| Compound | Space group | Functional | Modulus of rigidity (G) [GPa] | Young modulus [GPa] | Poisson's ratio σ | Density [g/cc] | Incompressibility K [GPa] | Ranganathan–Ostoja-Starzewski anisotropy index | expt. |
|---|---|---|---|---|---|---|---|---|---|
| SrAg2SiF8 | P2/m, no. 10 | DFT (r2SCAN) | 15.0 | 40.8 | 0.36 | 4.71 | 43.1 | 2.1 | - |
| HfCuSn | P63mc, no. 186 | DFT (r2SCAN) | 65.9 | 166 | 0.26 | 10.9 | 113 | 0.16 | - |
| FeCoB | Pnma, no. 62 | DFT (r2SCAN) | 133 | 338 | 0.27 | 7.68 | 245 | 0.59 | - |
| CaLa4Pt4 | I4/m | DFT (r2SCAN) | 21.0 | 55.4 | 0.32 | 8.59 | 50.1 | 0.77 | - |
| MgP6N12H4 | Cmce, no. 64 | DFT (r2SCAN) | 89.3 | 212 | 0.19 | 2.89 | 110 | 0.27 | - |
| takedaite (calcium orthoborate) | - | DFT (r2SCAN) | 38.7 | 102 | 0.32 | 3.12 | 85.2 | 1.6 | density = 3.096 g/cm³ (calculated from X-ray cell) |
| Sr2Ca2Mn3TiO12 | Pm | r²SCAN+U | 108 | 273 | 0.26 | 5.03 | 188 | 0.06 | - |
| CaMnO(BO3) | Pnma, no. 62 | r²SCAN+U | 62.0 | 159 | 0.29 | 3.69 | 116 | 1.3 | - |
| Y4MgMn3O12 | P-1, no. 2 | r²SCAN+U | 84.5 | 219 | 0.29 | 5.50 | 178 | 0.27 | - |
| La2YAu2 | P4/mbm, no. 127 | DFT (r2SCAN) | 16.3 | 45.2 | 0.38 | 8.95 | 64.8 | 1.0 | - |
| CaAlO(BO3) | Ccc2, no. 37 | DFT (r2SCAN) | 29.7 | 80.6 | 0.36 | 2.61 | 93.4 | 1.6 | - |
| La3Ru4Sn13 | Pm-3n | DFT (r2SCAN) | 40.7 | 106 | 0.31 | 8.26 | 91.8 | 0.22 | - |
| Ca2Ni3GaSi4 | P-4m2 | DFT (r2SCAN) | 57.0 | 147 | 0.28 | 4.69 | 113 | 0.26 | - |
| Zr2Pd2CuAgIn2 | P-4m2, no. 115 | DFT (r2SCAN) | 38.0 | 104 | 0.37 | 9.29 | 137 | 3.8 | - |
| SrMg | Pm-3m | DFT (r2SCAN) | 12.1 | 30.3 | 0.25 | 2.51 | 20.5 | 2.7 | - |
| BaZnAsF | P4/nmm, no. 129 | DFT (r2SCAN) | 31.1 | 78.7 | 0.26 | 5.75 | 54.9 | 0.31 | bulk modulus = 56 GPa (powder, synchrotron XRD in a diamond anvil cell to 17.5 GPa) |
| LiCaGe | Pnma, no. 62 | DFT (r2SCAN) | 25.4 | 62.9 | 0.24 | 3.08 | 39.9 | 0.34 | - |
| niobium pentoxide | P212121, no. 19 | DFT (r2SCAN) | 40.5 | 97.9 | 0.21 | 4.31 | 54.4 | 0.53 | Nb2O5 (P2/m): shear modulus = 58.5 GPa (polycrystal, 295 K, sonic resonance), Poisson's ratio = 0.32 (polycrystal, 295 K, sonic resonance); Nb2O5 (monoclinic): density = 4.6 g/cm³; Nb2O5 (phase not stated): Young's modulus = 180 GPa (298 K) |
| Ba2Mg2Al15 | R-3m, no. 166 | DFT (r2SCAN) | 34.0 | 86.0 | 0.26 | 3.17 | 60.7 | 0.20 | - |
| CuMg2IrO6 | P21/c, no. 14 | DFT (r2SCAN) | 61.9 | 161 | 0.30 | 6.44 | 121 | 1.3 | - |
| C10H8N2Se | P-1, no. 2 | r²SCAN+rVV10 | 6.6 | 16.9 | 0.27 | 1.81 | 11.9 | 2.4 | - |
| SrAg2S2 | I41/amd, no. 141 | DFT (r2SCAN) | 17.6 | 46.4 | 0.32 | 5.11 | 40.7 | 1.1 | - |
| Tb3CuAl3Ge2 | P-62m, no. 189 | DFT (r2SCAN) | 56.5 | 140 | 0.24 | 7.19 | 89.6 | 0.70 | - |
| Sc3MgCu2 | P4/mmm, no. 123 | DFT (r2SCAN) | 40.8 | 103 | 0.26 | 4.13 | 70.2 | 0.63 | - |
| Ag5Zn6 | Immm, no. 71 | DFT (r2SCAN) | 24.3 | 67.3 | 0.38 | 8.81 | 94.1 | 1.6 | - |
| ZrZnInAl | Pmmm, no. 47 | DFT (r2SCAN) | 70.0 | 171 | 0.22 | 6.76 | 103 | 0.01 | - |
| FeV(PO4)2 | P1, no. 1 | r²SCAN+U | 29.4 | 82.7 | 0.41 | 3.42 | 145 | 15 | - |
| LaZnGe | P63/mmc, no. 194 | DFT (r2SCAN) | 50.6 | 124 | 0.22 | 6.62 | 74.0 | 0.62 | - |
| YRh2Zn3 | P6/mmm, no. 191 | DFT (r2SCAN) | 48.2 | 129 | 0.34 | 8.23 | 130 | 0.32 | - |
| PbGe4O9 | C2 | DFT (r2SCAN) | 50.8 | 133 | 0.31 | 5.97 | 117 | 0.73 | PbGe4O9 (otjisumeite): density = 5.77 g/cm³ (single crystal, calculated from X-ray cell) |
| Ba2AuAl2 | C2/c, no. 15 | DFT (r2SCAN) | 13.4 | 35.2 | 0.31 | 5.64 | 27.5 | 4.2 | - |
| Rb2TlInCl6 | P21/c, no. 14 | r²SCAN+rVV10 | 6.4 | 17.4 | 0.36 | 3.77 | 18.9 | 2.2 | - |